Computed values

CoAg₃C₆P₆ (No. 162) by DFT-PBEsol => heat of formation 1.20 eV per atom
BaHgGa₂Al (No. 119) by hybrid DFT (HSE06) => computed bandgap energy 0.00 eV
r-boron nitride (No. 160), under an applied pressure of 4.5 GPa by DD-r²SCANH => computed bandgap energy 6.06 eV; vs experimental value: BN (3-layer polytype, R3m) at ambient pressure: optical gap = 5.95 eV (8 K, micro-photoluminescence)
rock-salt strontium monotelluride (No. 225) by evGW@r²SCAN => computed bandgap energy 3.46 eV; vs experimental value: smallest direct gap = 3.6 eV (optical spectroscopy)
MgCdHgSe₃ (No. 8) by DFT (r2SCAN) => harmonic mean of the directional hole effective masses 0.279 m0, shear modulus (VRH average) 15.49 GPa, Young's modulus E in the Hill approximation 42.16 GPa, Poisson's ratio (Voigt–Reuss–Hill average) 0.361, isotropic aggregate VP 3.552 km/s
CaYB₄ (No. 191), keeping the CaScB₄ lattice by hybrid DFT (HSE06) => density of states N(E) averaged over approximately EF ± 0.2 eV 0.174 states/eV per atom
RuPd₂NiGe₂ (No. 115), +1.5% strain applied along the [001] axis by hybrid DFT (HSE06) (remark: without LO-TO splitting) => ω_max(Γ) 279 cm-1
zinc-blende beryllium monosulfide (No. 216), (111) biaxial strain, ε = -1% by QSGW => computed smallest direct gap 7.753 eV
Cd₂AlPN₄ (No. 31) by DFT (r2SCAN) => harmonic mean of the directional hole effective masses 1.329 m0
trirubidium phosphide (No. 194) by hybrid DFT (HSE06) => cell volume per atom 40.9 Å^3/atom
gallium sesquitelluride (No. 44) by HSE03 => computed bandgap energy 0.78 eV; vs experimental value: Ga2Te3 (defect zincblende, F-43m): band gap = 1.35 eV
ordered WOI₀.₅Br₁.₅ (No. 1) by DFT (LDA) => density of states N(E) averaged over approximately EF ± 0.2 eV 0.279 states/eV per atom
PbB2SiO6 (R-3) by hybrid DFT (HSE06) => computed bandgap energy 5.78 eV
molybdenum (No. 191) by DFT (r2SCAN) => frequency of the lowest Γ-point optical mode (negative values denote imaginary frequencies) -218.3 cm-1
Ga₄NP₂Sb (No. 156), -1% strain applied along the [11̄00] axis by vdW-DF2 => computed bandgap energy 0.00 eV
ordered Ga₀.₈Al₀.₂Sb₀.₈As₀.₂ (No. 44) by PET-OMat-S (machine-learned potential) => frequency of the lowest Γ-point optical mode (negative values denote imaginary frequencies) 45.07 cm-1